Calculated properties

We ran LDA (VWN) on Nb5Ir (Cmmm) (at 12 GPa) and found that its DOS within ~0.2 eV of EF is 0.582 states/eV per atom.
We ran LDA+U on ZrAl2BaO6 (R-3, no. 148) and found that its calculated band gap is 3.84 eV.
We ran PBEsol on YLuCu2Si2 (P-6m2) (on the lattice of LuScCu2Si2) and found that its DOS within ~0.4 eV of EF is 0.390 states/eV per atom.
When AlGaInSb3 (Cm, no. 8) is calculated with PBEsol, the calculated smallest direct gap is 0.273 eV.
We ran rev-vdW-DF2 on HBr phase III (Cmc2_1, no. 36) (under biaxial strain of +2.4% in the (001) plane, other dimensions fixed) and found that its effective mass of electrons is 0.38 m0.
We ran optB86b-vdW on C5H9NSe3S (P1, no. 1) (remark: doubtful) and found that its orientationally averaged effective hole mass (harmonic average) is 6.421 m0.
We ran optB88-vdW on ZnCu2GeS4 (Ama2, no. 40) and found that its DOS within ~0.4 eV of EF is 0.318 states/eV per atom.
When InGa6As5Sb2 (Imm2) is calculated with PET-MAD-S 1.6 (machine-learned potential), the bulk modulus K is 57 GPa.
When UCd2O5 (C2/c) (+3% biaxial strain in the (001) plane) is calculated with r2SCAN, the average volume per atom is 14.8 Å³/atom.
We ran PBEsol on Ba2Cu2Cd2S5 (C2/m) and found that its effective mass of electrons is 0.24 m0.
We ran TPSS on TiSi2-type Al2Ru (+1.2% strain applied along the [010] axis) (remark: doubtful: the gap is so narrow that the bands may be crossed or inverted) and found that its calculated smallest direct gap is 1.228 eV.
When C6H11NO2 (Pna2_1, no. 33) (6 GPa) is calculated with M06-SX, the calculated smallest direct gap is 6.784 eV.
We ran PBEsol on GaNi2V (P2_1/m, no. 11) and found that its DOS within ~0.2 eV of EF is 0.787 states/eV per atom.
When Al2Ni (Fm-3m, no. 225) (at the lattice parameters of NiSi2) is calculated with PET-OMat-S (machine-learned potential), the longitudinal wave velocity of the polycrystalline aggregate is 7.336 km/s, the transverse elastic wave velocity in the polycrystal is 2.857 km/s and the Debye characteristic temperature from elastic data is 406.7 K.
When Zn3MgCd2S6 (Pm, no. 6) is calculated with PBEsol, the average volume per atom is 21.6 Å³/atom.
When GeSiO4 (I4_1md, no. 109) ((001) in-plane biaxial strain of -3%) is calculated with PBEsol, the ΔE vs. the undeformed cell is 23.05 meV/atom and the average in-plane stress (tensile positive) is -15.16 GPa.
When Ga8Te5Se3 (Pm) (Pm order with 19% unlike pairs) is calculated with B3PW91, the calculated band gap is 1.55 eV.
When V2Ir3Zn (P4/mmm) is calculated with rSCAN (remark: doubtful: it includes the strain energy of another functional's geometry), the ΔHf is -0.50 eV atom⁻¹.
When TeS (P1, no. 1) (1 GPa) is calculated with PET-OMAD-S (machine-learned potential), the average volume per atom is 25.0 Å³/atom.
We ran PBEsol on inverse Heusler CoMn2Ge (F-43m, no. 216) (under biaxial strain of -2.25% in the (001) plane, other dimensions fixed) and found that its mean distance to the closest neighbouring atom is 2.409 Å, its shortest Co–neighbor distance in the first coordination shell is 2.409 Å and its longest Co bond length in the first coordination shell is 2.409 Å.
We ran r2SCAN on ZrTa4CrB6 (P2/m, no. 10) and found that its mean Zr-site bond distance (CN = 6) is 2.328 Å.
We ran PBEsol on Ga4Cu3NiCa2 (P-4m2, no. 115) (remark: without LO-TO splitting) and found that its highest-frequency Γ mode without LO–TO splitting is 233 cm⁻¹.
We ran r2SCAN on MnGe7SeTe7 (Cm, no. 8) and found that its calculated density is 5.923 g/cm^3, its mean distance to the closest neighbouring atom is 2.761 Å, its a-axis length is 14.58 Å, its b is 4.168 Å, its length of lattice vector c is 14.33 Å and its angle β between the conventional lattice vectors a and c is 98.65 °.
When CaPb2S3 (I4/mmm) is calculated with WC, the calculated smallest direct gap is 1.038 eV.
We ran HSE06 on Ga3Al3Mn2 (Cmm2, no. 35) (remark: doubtful: it includes the strain energy of another functional's geometry) and found that its ΔHf is 0.03 eV atom⁻¹.
We ran r²SCAN+D3(BJ) on C15H26O3S (P1, no. 1) (0.5 GPa) (remark: doubtful: the cell isn't fully relaxed) and found that its average volume per atom is 7.8 Å³/atom. In the lab, C15H26O3S (P1) at ambient pressure shows a volume of 8.56 Å³/atom (293 K, diffraction).
When PbMn3 (P4mm, no. 99) is calculated with r2SCAN, the a-axis length is 4.130 Å, the length of lattice vector c is 4.199 Å, the calculated density is 8.623 g/cm^3 and the mean distance to the closest neighbouring atom is 2.921 Å.
We ran HSE06+D3 on C5N4 (R3c, no. 161) ((11-20) in-plane biaxial strain of +2%) and found that its photon energy at which the absorption coefficient reaches 10 μm⁻¹ is 7.960 eV, its R(589 nm) is 5.223 %, its real refractive index (589 nm) is 1.593, its optical extinction coefficient at a wavelength of 589 nm is 0.000, its real refractive index (193 nm) is 1.862 and its optical extinction coefficient at a wavelength of 193 nm is 0.000.
When Zn6CuRuSr2 (C2/m, no. 12) ((001) in-plane biaxial strain of +1%) is calculated with BEEF-vdW, the DOS within ~0.2 eV of EF is 0.443 states/eV per atom, the ΔE vs. the undeformed cell is 0.711 meV/atom and the average in-plane stress (tensile positive) is 0.475 GPa.
We ran mBEEF on SnSrS2 (R-3m, no. 166) and found that its orientationally averaged effective hole mass (harmonic average) is 0.405 m0 and its total-energy difference E − E_Amm2 is 29.78 meV/atom.
We ran r²SCAN+rVV10 on TiMn2ZnO6 (R3, no. 146) ((0001) in-plane biaxial strain of -1.5%) and found that its calculated band gap is 1.10 eV.
When C4H12Br4FeAs (F-43m, no. 216) is calculated with HSE06+D3, the a-axis length is 11.17 Å, the calculated density is 2.433 g/cm^3, the mean distance to the closest neighbouring atom is 1.411 Å, the shortest H–neighbor distance in the first coordination shell is 1.089 Å and the longest H bond length in the first coordination shell is 1.089 Å.